Computed values

1. YSi₂TaO₈ in I4̄: r2SCAN enthalpy of formation -3.18 eV atom⁻¹
2. CdNa₂Cs₂P₂ in R3̄m: SCAN+rVV10 (remark: doubtful) hole effective mass (harmonic mean over directions) 1.750 m0
3. SnGe₃Te₄ in Pm3̄m: revPBE0 (remark: doubtful: the cell and its end members may not have kept one structure) enthalpy of mixing ΔH_mix from the Fm3̄m end members SnTe and GeTe 26.16 meV/atom
4. Pb3S2Se in Cmc21, on the lattice of Hg3S2Se: r2SCAN lowest q = 0 optical phonon frequency ν_opt (minus sign if imaginary) 17.33 cm-1
5. beta-MoB in Cmcm: PET-MAD-S 1.6 (machine-learned potential) volume per atom 10.3 Å³ per atom; vs measured: MoB (I41/amd): volume = 10.23 Å³/atom (diffraction)
6. MoV₂TiN₄ in P3m1: PET-OMat-S (machine-learned potential) volume per atom 9.3 Å³ per atom
7. CdP2 in Pna21: r2SCAN calculated minimum direct energy gap 1.949 eV; vs measured: CdP2 (P43212): band gap = 2.06 eV (single crystal, 300 K)
8. Mo₂AsP in Pmn2₁: SG4 electronic DOS in a window of about ±0.2 eV centered on the Fermi energy 0.527 states/eV per atom
9. Al₂CaSe₄ in Cccm: HISS calculated energy band gap 4.38 eV
10. TiSr₂O₃F₂ in P4/nmm: SevenNet-l3i5 (machine-learned potential) volume per atom 14.5 Å³ per atom
11. In₃ZnBa₂ in Cm, lattice fixed to that of Ba₂MgIn₃: r2SCAN+SOC electronic DOS in a window of about ±0.2 eV centered on the Fermi energy 0.461 states/eV per atom
12. InBSb₂ in P4̄m2, under uniaxial strain of -1% in the [100] direction: HSE12s volume per atom 25.3 Å³ per atom
13. GaIn₃P₂As₂ in Amm2: r2SCAN enthalpy of formation -0.38 eV atom⁻¹
14. Hg₇SeTe₆ in R3m: LDA enthalpy of formation -0.14 eV atom⁻¹
15. Li₄NaCsAsP in Pmm2: r2SCAN+rVV10 enthalpy of formation -0.62 eV atom⁻¹
16. SnIrHfLi in F4̄3m: PBEsol hole effective mass (harmonic mean over directions) 0.643 m0, GH 81.90 GPa, Hill Young's modulus EH 209.5 GPa, elastic stiffness constant C11 226.5 GPa, elastic stiffness constant C12 123.5 GPa
17. SnAu₂Ba₂ in C2/m: LDA electronic DOS in a window of about ±0.4 eV centered on the Fermi energy 0.463 states/eV per atom
18. Hf₃La in P6̄m2: rev-vdW-DF2 electronic DOS in a window of about ±0.2 eV centered on the Fermi energy 0.952 states/eV per atom, mean carrier speed at the Fermi energy 2.745 10⁵ m/s
19. ZrYF₆ in Fm3̄m: HSE06 volume per atom 19.6 Å³ per atom
20. Al₃InP₂As₂ in R3m, +2% biaxial strain parallel to (0001): r2SCAN0 volume per atom 23.3 Å³ per atom
21. Sc₄Te₃ in R3̄m: r2SCAN+rVV10 volume per atom 25.7 Å³ per atom
22. Zn₂HgCdMg₂Te₆ in P2, +2.4% biaxial strain parallel to (001): r2SCAN strain energy 8.536 meV/atom, average in-plane stress (tensile positive) 1.897 GPa
23. AgNaSe in P6₃/mmc: PBEsol GH 13.80 GPa, Hill Young's modulus EH 36.74 GPa, elastic stiffness constant C11 97.75 GPa, elastic stiffness constant C12 68.03 GPa, elastic stiffness constant C13 19.81 GPa, elastic stiffness constant C33 24.46 GPa
24. Ru₂MoHf₃ in P4/mmm: rMS-RPBEl enthalpy of formation -0.55 eV atom⁻¹
25. B8 MgTe: PBEsol lowest q = 0 optical phonon frequency ν_opt (minus sign if imaginary) 94.09 cm-1, lattice thermal conductivity at 300 K, averaged over x, y and z 3.101 W/m-K, lattice thermal conductivity κ⊥ (normal to c) at 300 K 2.632 W/m-K, lattice contribution to the c-axis thermal conductivity at 300 K 4.038 W/m-K, lattice thermal conductivity (κxx + κyy + κzz)/3 at 300 K with one isotope per element 3.156 W/m-K
26. InAsO₄ in Cmcm: MACE-MPA-0 (machine-learned potential) (remark: without LO-TO splitting) highest optical phonon frequency at Γ 833 cm-1
27. AlIrTaLi in F4̄3m: LDA (remark: doubtful) static dielectric constant ε0 33.7
28. ZrSn2SiO8 in Cmm2: LDA hole effective mass (harmonic mean over directions) 1.698 m0
29. ε-TiO, -1.6% biaxial strain parallel to (101̄0): PET-MAD-S 1.6 (machine-learned potential) volume per atom 10.0 Å³ per atom; vs measured: unstrained TiO (Fm-3m): volume = 9.89 Å³/atom (diffraction)
30. Ba2TaSnO6 in P4/mmm, at 4 GPa: r2SCAN lattice parameter along the a axis 4.122 Å, c-axis length 8.282 Å, density 7.911 g cm⁻³, average distance from each atom to its closest neighbor 2.199 Å, shortest bond length from O to its first coordination sphere 1.955 Å, largest O–ligand distance in the first coordination shell 2.061 Å
31. zinc-blende GaAs in F-43m, +2% biaxial strain in the (110) plane, other dimensions held: PBEsol+D3 strain energy 9.614 meV/atom, average in-plane stress (tensile positive) 3.253 GPa
32. Mo2Si in I4/mcm: PBEsol intrinsic resistivity at 300 K 33.6 uOhm cm